Computed values

When VAsBr in P3m1 is calculated with optB88-vdW, the calculated E<sub>g</sub> is 0.00 eV. We ran PBEsol on TiCuAl<sub>2</sub> intermetallic in P4/mmm (lattice fixed to that of CoCuAl<sub>2</sub>) and found that its bulk modulus K is 233 GPa. We ran MACE-MPA-0 (machine-learned potential) on sidorenkite (Na<sub>3</sub>MnCPO<sub>7</sub>) (uniaxial strain ε = +1% along [001]) and found that its V/N is 12.6 Å³/atom. In the lab, unstrained Na3MnCPO7 (P21/m) shows a volume of 12.01 Å³/atom (300 K, diffraction). When InGaP2 in P3m1 (-1.6% biaxial strain in the (0001) plane) is calculated with PBEsol, the calculated minimum direct band gap is 0.701 eV. As measured, unstrained Ga0.5In0.5P (alloy, F-43m) has a band gap of 1.9 eV (298 K, direct, random alloy (disordered Ga/In)). When zirconium copper germanide (Zr<sub>3</sub>Cu<sub>4</sub>Ge<sub>2</sub>) in P-62m is calculated with PBE (remark: doubtful: it includes the strain energy of another functional's geometry), the formation enthalpy is -0.49 eV per atom. We ran WC on hafnium vanadium oxide (HfVO<sub>4</sub>) in P2<sub>1</sub>/c and found that its spin polarization around the Fermi energy is 98.09 % and its largest on-site spin moment is 0.967 Bohr magnetons. We ran PBEsol0 on Sc4YN5 in C2/m and found that its calculated minimum direct band gap is 2.473 eV. When ordered Sc<sub>0.5</sub>Al<sub>0.5</sub>N in P3m1 is calculated with r2SCAN, the minimum optical phonon frequency ω<sub>min</sub> at the Γ point (imaginary modes negative) is 212.8 cm-1, the direction-averaged optical dielectric constant is 5.393, the directionally averaged long-wavelength refractive index is 2.322 and the birefringence (n<sub>e</sub> − n<sub>o</sub>) is -0.013. We ran GLLB-SC on ordered Mg<sub>0.5</sub>Zn<sub>0.5</sub>HfO<sub>3</sub> in R3 (under biaxial strain of -1.6% in the (0001) plane) (remark: doubtful) and found that its hole conductivity effective mass (directional harmonic mean) is 2.646 m0. We ran PBE on FePtPdNi intermetallic in Pmmm (under biaxial strain of -2.4% in the (010) plane) and found that its calculated E<sub>g</sub> is 0.00 eV. When Fe<sub>7</sub>Co intermetallic in Im-3m (under biaxial strain of +2.4% in the (001) plane, other dimensions fixed) is calculated with PBEsol (remark: doubtful), the E<sub>strain</sub> is 17.00 meV atom⁻¹. We ran PBE on barium zirconium tin oxide (Ba<sub>3</sub>ZrSn<sub>2</sub>O<sub>9</sub>) in Cmmm and found that its calculated minimum direct band gap is 2.174 eV.